{"compound": "TiCr₃Fe₄S₈", "space_group": "P-3m1", "method": "PBE", "remark": "not the ground state; doubtful", "formation energy per atom [eV atom⁻¹]": -0.51}
{"compound": "InSc₂N₃", "space_group": "Amm2", "method": "MACE-MPA-0 (machine-learned potential)", "formation energy per atom [eV atom⁻¹]": -1.17}
{"compound": "MgIn2Sb", "space_group": "Cm", "method": "PBEsol", "formation energy per atom [eV atom⁻¹]": -0.07}
{"compound": "CsRbTi₄C₂P₂", "space_group": "I4mm", "method": "r²SCAN", "formation energy per atom [eV atom⁻¹]": -0.58}
{"compound": "Sr₃TiMoO₈", "space_group": "R3m", "method": "PBE", "formation energy per atom [eV atom⁻¹]": -2.77}
{"compound": "Ru₃Rh₂Al₅", "space_group": "C2/m", "method": "SevenNet-l3i5 (machine-learned potential)", "formation energy per atom [eV atom⁻¹]": -0.89}
{"compound": "Li₂HCl", "space_group": "R-3m", "method": "r²SCAN", "formation energy per atom [eV atom⁻¹]": -1.17}
{"compound": "Hf₃ZrSe₆S₂", "system": "sheet", "method": "r²SCAN", "formation energy per atom [eV atom⁻¹]": -1.62}
{"compound": "SnSiO₄", "space_group": "C222₁", "method": "PBEsol", "formation energy per atom [eV atom⁻¹]": -2.11}
{"compound": "γ-phosphorus(V) nitride", "space_group": "Imm2", "method": "r²SCAN", "remark": "doubtful", "formation energy per atom [eV atom⁻¹]": -0.41, "measured": "P3N5 (phase not stated): formation enthalpy = -71.4 kcal/mol (298 K)"}
{"compound": "Ti₂RuCu", "space_group": "P4/mmm", "method": "MACE-MPA-0 (machine-learned potential)", "formation energy per atom [eV atom⁻¹]": -0.39}
{"compound": "NbSbF", "space_group": "R3m", "method": "PET-MAD-S 1.6 (machine-learned potential)", "formation energy per atom [eV atom⁻¹]": -1.18}
{"compound": "ZrWC₂", "space_group": "P-6m2", "method": "PBE", "remark": "doubtful: it includes the strain energy of another functional's geometry", "formation energy per atom [eV atom⁻¹]": -0.42}
{"compound": "ZrSnS₄", "space_group": "Imma", "method": "LDA", "formation energy per atom [eV atom⁻¹]": -1.01}
{"compound": "ThSi2-type BaGe2", "space_group": "I41/amd", "method": "PW91", "remark": "doubtful: it includes the strain energy of another functional's geometry", "formation energy per atom [eV atom⁻¹]": -0.51}
{"compound": "ThBi₂", "space_group": "P4/nmm", "method": "r2SCAN+SOC", "remark": "doubtful: it includes the strain energy of another functional's geometry", "formation energy per atom [eV atom⁻¹]": -0.67}
{"compound": "Hf4TiC5", "space_group": "C2/m", "method": "PBEsol", "formation energy per atom [eV atom⁻¹]": -0.95}
{"compound": "PbCdS2O6", "space_group": "Pm", "method": "PBE", "remark": "doubtful: it includes the strain energy of another functional's geometry", "formation energy per atom [eV atom⁻¹]": -1.12}
{"compound": "t-zirconium oxide", "method": "PBE", "remark": "doubtful: it includes the strain energy of another functional's geometry", "formation energy per atom [eV atom⁻¹]": -3.41, "measured": "ZrO2 (baddeleyite, P21/c): formation enthalpy = -1100.6 kJ/mol"}
{"compound": "PbSnSTe", "space_group": "R3m", "method": "PBE", "formation energy per atom [eV atom⁻¹]": -0.40}
{"compound": "ScZr4AlN2", "space_group": "P-6m2", "method": "PBE", "remark": "doubtful: it includes the strain energy of another functional's geometry", "formation energy per atom [eV atom⁻¹]": -1.03}
{"compound": "HfTiBN", "space_group": "R3m", "method": "PBEsol", "remark": "doubtful: it includes the strain energy of another functional's geometry", "formation energy per atom [eV atom⁻¹]": -1.28}
{"compound": "RuO₂ (ruthenium oxide)", "space_group": "Pa-3", "method": "PBEsol", "formation energy per atom [eV atom⁻¹]": -1.08, "measured": "RuO2 (tetragonal, P42/mnm): formation enthalpy = -305 kJ/mol (298 K)"}
{"compound": "AuCu3-type YSn3", "space_group": "Pm-3m", "method": "r²SCAN", "formation energy per atom [eV atom⁻¹]": -0.41, "measured": "formation enthalpy = -209.2 kJ/mol (calorimetry)"}
{"compound": "GeSb₂Se₂Te₂", "space_group": "R3m", "system": "sheet, layer number N = 1", "method": "PET-MAD-S 1.6 (machine-learned potential)", "remark": "doubtful: it includes the strain energy of another functional's geometry", "formation energy per atom [eV atom⁻¹]": -0.11}
{"compound": "Ir₂PtPd₂Ni₃Si₄", "space_group": "Pm", "method": "r²SCAN", "remark": "doubtful: it includes the strain energy of another functional's geometry", "formation energy per atom [eV atom⁻¹]": -0.55}
{"compound": "HgZnSSe", "space_group": "P3m1", "method": "PBEsol", "formation energy per atom [eV atom⁻¹]": -0.40}
{"compound": "SrCaCd4Sb4", "space_group": "C2/m", "method": "PBE", "formation energy per atom [eV atom⁻¹]": -0.49}
{"compound": "RhCuF₈", "space_group": "Imm2", "method": "SevenNet-l3i5 (machine-learned potential)", "formation energy per atom [eV atom⁻¹]": -1.32}
{"compound": "Hg₂Ba₄CoCuO₈", "space_group": "I4/mmm", "method": "PBEsol", "formation energy per atom [eV atom⁻¹]": -1.69}
{"compound": "CuSnO₂", "space_group": "P4mm", "method": "PBE+D3(BJ)", "formation energy per atom [eV atom⁻¹]": -0.82}
{"compound": "IrRhNiAl₃", "space_group": "P4mm", "method": "PBE", "formation energy per atom [eV atom⁻¹]": -0.89}